At the DFT-PBEsol level, ZnAl₂O₄ spinel shows a volume of 9.5 Å³/atom. In the lab, it shows a volume of 9.46 Å³/atom (diffraction).

At the DFT-PBEsol level, a sheet of Hf₂SSe₂Te (-1.6% biaxial strain in its plane) (remark: doubtful) shows a vacuum work function of 4.92 eV.

At the DFT-PBE level, CdZnS2 (P3m1) shows a calculated energy band gap of 1.44 eV.

At the B3LYP level, hexagonal NaAuTe (sodium gold telluride) (P6₃/mmc) (+0.5% uniaxial strain along [0001]) shows a calculated energy band gap of 0.58 eV.

According to DFT (LDA), rhombohedral TiScO₃ (titanium scandium oxide) (R3c) has a calculated energy band gap of 0.00 eV.

At the PBE+U level, rhombohedral Sr₄VRe₂O₁₂ (strontium vanadium rhenium oxide) (R3̄) shows an a-axis length of 5.606 Å and a unit-cell parameter c of 27.13 Å.

According to PBE+D2, cubic MoSi₂ (molybdenum silicide) (Fm3̄m) has an electronic density of states at the Fermi level N(EF) of 0.766 states/eV per atom, a mean Fermi speed of 4.287 10⁵ m/s and a relative energy E_rel (reference: P6222 structure) of 877.5 meV per atom.

At the DFT-PBEsol level, tetragonal IrPtNiAl₃ intermetallic (P4mm) (remark: doubtful: the average over energy may be far from the value at the Fermi level itself, and can even change the other way) shows a DOS within ~0.2 eV of EF of 0.314 states/eV per atom.